Simulation summary

When ScBiO3 (C2) at ambient pressure is measured, the volume is 13.73 Å³/atom (diffraction). At the PET-OMat-S (machine-learned potential) level, ScBiO₃ (P6₃/mmc) (P = 9 GPa) shows an average volume per atom of 15 Å^3/atom.
According to LDA, MnFeCo (P3m1) has an average volume per atom of 10 Å^3/atom.
According to rigid-ion Morse (force field), BaAl₂ZrO₆ (R32) (P = 2 GPa) has an average volume per atom of 11 Å^3/atom.
According to r²SCAN, GaAlPSb (Pmm2) (under biaxial strain of -2% in the (010) plane) has an average volume per atom of 24 Å^3/atom.
At the GGA-PBEsol level, WMoRu₂Co₄ (Amm2) (under biaxial strain of +1% in the (001) plane) shows an average volume per atom of 12 Å^3/atom.
According to rev-vdW-DF2, HfSi3C2Ge2 (P3m1) has an average volume per atom of 15 Å^3/atom.
According to SevenNet-l3i5 (machine-learned potential), Cs2RbBr3 (I4/mmm) has an average volume per atom of 48 Å^3/atom.
At the GGA-PBEsol level, TaNbSb₂O₁₀ (Pm) shows an average volume per atom of 14 Å^3/atom.
When AgF (Fm-3m) is measured, the volume is 14.89 Å³/atom (diffraction). According to GGA-PBE, rock-salt AgF (Fm-3m) has an average volume per atom of 16 Å^3/atom.
According to GGA-PBE, Hg3CdS2Te2 (P4/mmm) (at 6 GPa) has an average volume per atom of 23 Å^3/atom.
At the SevenNet-l3i5 (machine-learned potential) level, NaLi₂F₃ (I4/mmm) shows an average volume per atom of 10 Å^3/atom.
At the SevenNet-0 (machine-learned potential) level, TaInO₂ (P6̄m2) shows an average volume per atom of 15 Å^3/atom.
According to GGA-PBEsol, Ti₂WAl₅ (Pmm2) (under biaxial strain of +2% in the (001) plane) has an average volume per atom of 16 Å^3/atom.
In the lab, MoN (P63mc) shows a volume of 10.01 Å³/atom (diffraction). At the PET-MAD-S 1.6 (machine-learned potential) level, delta1-molybdenum mononitride shows an average volume per atom of 10 Å^3/atom.
At the GGA-PBE level, TiSi₂O₆ (C222) shows an average volume per atom of 16 Å^3/atom.
At the GGA-PBEsol level, Ba₂TiSnO₆ (P4/mmm) (under biaxial strain of +3% in the (110) plane) shows an average volume per atom of 14 Å^3/atom.
In the lab, Re (P63/mmc) shows a volume of 14.71 Å³/atom (diffraction). At the GGA-PBEsol level, hcp rhenium shows an average volume per atom of 15 Å^3/atom.
At the GGA-PBEsol level, LuGdO₃ (P3m1) shows an average volume per atom of 13 Å^3/atom.
According to r²SCAN, HfZrS₄ (P2₁/m) has an average volume per atom of 20 Å^3/atom.
In experiments on AlNi (Pm-3m), the volume is 11.96 Å³/atom (diffraction). According to GGA-PBE, B2 AlNi (Pm3̄m) has an average volume per atom of 12 Å^3/atom.
According to EAM (force field), Ti3MoAl8 (Amm2) (+0.75% uniaxial strain along [100]) has an average volume per atom of 17 Å^3/atom.
When Pd (Fm-3m) at ambient pressure is measured, the volume is 14.71 Å³/atom (diffraction). According to PET-OMat-S (machine-learned potential), palladium (Fm3̄m) (P = 5 GPa) has an average volume per atom of 15 Å^3/atom.
At the GGA-PBE level, TiWSi₄ (Amm2) (under biaxial strain of -1.2% in the (001) plane) shows an average volume per atom of 14 Å^3/atom.
At the MEAM (force field) level, Fe₂CoNi (P4/mmm) shows an average volume per atom of 12 Å^3/atom.